DFT (r2SCAN) run on minrecordite (C₂CaO₆Zn) finished: hole conductivity effective mass (directional harmonic mean) = 2.288 m_0
DFT (r2SCAN) run on C₂Lu (space group C2/c, monoclinic) finished: cell volume per atom = 13 Å3/atom
hybrid DFT (HSE06) run on MgBe4SSe4 (space group R3m) finished: cell volume per atom = 18 Å3/atom
r2SCAN+SOC run on CoCrPt₂ (space group P4/mmm, tetragonal), (001) biaxial strain, ε = +4.5% finished: calculated band-gap energy = 0.0 eV
WC run on Al₃PtTi₂ (space group P6₃/mmc, hexagonal) finished: density of states within about 0.4 eV of the Fermi energy = 0.909 states/eV per atom, spin polarisation in the vicinity of the Fermi level = -6.89 %, largest local spin magnetic moment μ_spin = 0.399 μB
DFT (PBEsol) run on As₂O₅ (space group C2/c, monoclinic) finished: heat of formation = -1.1 eV/atom [experiment: As2O5 (orthorhombic, P212121): formation enthalpy = -924.9 kJ/mol (298.15 K)]
SCAN run on HfNbS₂Te₂ (space group P3m1, trigonal) finished: density of states within about 0.2 eV of the Fermi energy = 0.584 states/eV per atom
GAM run on Al₂NiRh (space group Fm3̄m, cubic) finished: compression modulus = 167 GPa
DFT (r2SCAN) run on Li₂MgS₄Ti (space group I4̄2m, tetragonal) finished: minimum optical phonon frequency ω_min at the Γ point (imaginary modes negative) = 117.5 cm⁻¹
PET-MAD-S 1.6 (machine-learned potential) run on NbPb₄Rh₆Ti (space group Cmmm, orthorhombic) (remark: doubtful: it relaxed to a cell whose proportions differ from the given one's by over 8%) finished: heat of formation = -0.2 eV/atom
rev-vdW-DF2 run on TaTe₂ (space group Pa3̄, cubic) finished: cell volume per atom = 27 Å3/atom [experiment: TaTe2 (C2/m): volume = 26.32 Å³/atom (diffraction)]
DFT-LDA run on ClCoIO₂Sr₂ (space group I4mm, tetragonal) finished: density of states within about 0.2 eV of the Fermi energy = 0.800 states/eV per atom, spin polarisation in the vicinity of the Fermi level = -89.40 %, largest local spin magnetic moment μ_spin = 2.096 μB